Calculated properties

Calculations on N6Sc5Y in P2/m with LAK yield a theoretical min. direct gap of 0.586 eV.
With HSE06, we obtain for LaPtBi in F-43m (on the lattice of ScPtBi) a theoretical min. direct gap of 1.152 eV.
With HSE06, we obtain for BIn4NP4 in R3m (on the lattice of Ga4BNP4) (remark: doubtful) a theoretical min. direct gap of 0.222 eV.
Calculations on tungstenite (tungsten disulfide) in P63/mmc (+1.12% shear strain between [11-20] and [0001]) with rev-vdW-DF2 yield a theoretical min. direct gap of 1.809 eV. Measurements on WS2 (P63/mmc) find a smallest direct gap of 1.97 eV (roughly, as the A exciton's energy, at an unstated temperature, by spectroscopic ellipsometry, on exfoliated multilayer flakes).
Calculations on magnesium boron nitride (Mg3BN3) in P4/mmm with HSE06 yield a theoretical min. direct gap of 1.453 eV.
Calculations on Ba4SrAu2S7O in Cm (+3% biaxial strain in the (100) plane, other dimensions held) with HSE06 yield a theoretical min. direct gap of 1.191 eV.
With LDA, we obtain for MoN2Zn in P63/mmc (+1% biaxial strain in the (0001) plane) a theoretical min. direct gap of 1.488 eV.
With r2SCAN0, we obtain for Cd3S2Se in Cmc21 a theoretical min. direct gap of 2.921 eV.